{"compound": "orthorhombic Al1 As1 Ga1 Sb1", "space_group": "Pmm2, No. 25", "system": "+1% uniaxial strain along [100]", "method": "DFT (PBE)", "unit-cell edge length a [Å]": 4.274, "lattice parameter b [Å]": 4.240, "lattice parameter c [Å]": 5.945, "ρ_calc [g/cc]": 4.522, "mean nearest-neighbour distance [Å]": 2.566, "shortest Al–neighbor distance in the first coordination shell [Å]": 2.531}
{"compound": "trigonal Au1 Ni1 Pd1 Sn1", "space_group": "P3m1, No. 156", "system": "-2% biaxial strain in the (11-20) plane", "method": "DFT (PBEsol)", "average volume per atom [A^3/atom]": 17.5}
{"compound": "hexagonal Be1 Lu2 P2 S1", "space_group": "P-6m2, No. 187", "method": "DFT (r2SCAN)", "ρ_calc [g/cc]": 5.313, "mean nearest-neighbour distance [Å]": 2.358, "unit-cell edge length a [Å]": 4.027, "lattice parameter c [Å]": 10.08, "average distance from the Lu site to its 6 nearest neighbors [Å]": 2.795}
{"compound": "W2Mo2S7Se", "space_group": "P3m1", "method": "DFT (LDA)", "calculated lowest direct bandgap [eV]": 1.159}
{"compound": "Sr2CuTeO6", "space_group": "I4/m", "system": "+1.6% biaxial strain in the (001) plane", "method": "DFT (PBEsol)", "net magnetization [μ_B/atom]": 0.10}
{"compound": "fluorite CaF2", "method": "DFT (r2SCAN)", "remark": "without LO-TO splitting", "maximum zone-center phonon frequency (no LO-TO splitting) [1/cm]": 327, "lab value": "highest zone-centre phonon 323 cm⁻¹ (fluorite, single crystal, 300 K, Raman spectroscopy)"}
{"compound": "orthorhombic Se", "space_group": "Pmc21, No. 26", "system": "at 1.5 GPa", "method": "PBE+D2", "remark": "doubtful", "Fermi-surface average of vF [10⁵ m/s]": 11.69}
{"compound": "RuCo2MnNi4", "space_group": "P-4m2", "method": "DFT (PBEsol)", "E_f [eV/atom]": 0.06}
{"compound": "NiBi2SnO6", "space_group": "R3", "method": "DFT (PBEsol)", "average volume per atom [A^3/atom]": 13.0}
{"compound": "Ga4TeSe3", "space_group": "P3m1", "system": "+1.6% biaxial strain in the (0001) plane", "method": "HSE06@PBE", "calculated lowest direct bandgap [eV]": 0.667}
{"compound": "NiMgTi2O6", "space_group": "R3", "method": "CHGNet 0.3.0 (machine-learned potential)", "remark": "without LO-TO splitting", "maximum zone-center phonon frequency (no LO-TO splitting) [1/cm]": 623}
{"compound": "As2S3", "space_group": "P-1", "system": "-0.75% uniaxial strain along [100]", "method": "DFT (LDA)", "remark": "doubtful: it includes the strain energy of another functional's geometry", "energy difference ΔE with respect to the unstrained lattice [meV/atom]": -0.004}